Simulation summary

crystal	space group	system	functional	result	measured
trigonal C3Si	P3m1, #156	-	GGA-PBEsol	theoretical direct band gap 3.403 eV	-
triclinic CuIn2Se3Br	P1, #1	uniaxial [100] strain of +2%, laterally clamped	GGA-PBE	mean distance to the closest neighbouring atom 2.504 angstrom; d_min(Br–first shell) 2.748 angstrom; longest center-to-vertex distance in the Br coordination polyhedron 2.758 angstrom	-
CuAu-type NaBi	-	external pressure of 1.5 GPa	r²SCAN	theoretical electronic band gap 0.00 eV	NaBi (P4/mmm) at ambient pressure: band gap = 0 eV (a metal, no gap)
SnGeSi4N8	Pm	-1.5% biaxial strain in the (001) plane	PET-MAD-S 1.6 (machine-learned potential)	ΔE vs. the undeformed cell 6.098 meV/atom; mean in-plane stress σ∥ (positive = tensile) -5.506 GPa	-
monoclinic BaGa2As2	P21/c, #14	under biaxial strain of +2.4% in the (001) plane, other dimensions fixed	GGA-PBE	ΔE vs. the undeformed cell 7.246 meV/atom; mean in-plane stress σ∥ (positive = tensile) 1.762 GPa	-
monoclinic W2MoReSe8	Pm, #6	ε_[100] = +2.4%, uniaxial	PBE+D3(BJ)	average DOS within approximately ±0.4 eV of the Fermi level 0.318 states/eV per atom; ΔE vs. the undeformed cell 6.412 meV/atom; stress along the uniaxial loading direction (positive for tension) 4.258 GPa	-
SrInAs	P3m1	-	GGA-PBE	volume 31.0 A^3/atom	-
orthorhombic RuCu2Al6	Cmcm, #63	-	GGA-PBEsol	ρ 4.465 g/cm³; mean distance to the closest neighbouring atom 2.497 angstrom; lattice constant a 5.765 angstrom; lattice parameter b 17.47 angstrom; lattice parameter c 5.762 angstrom	-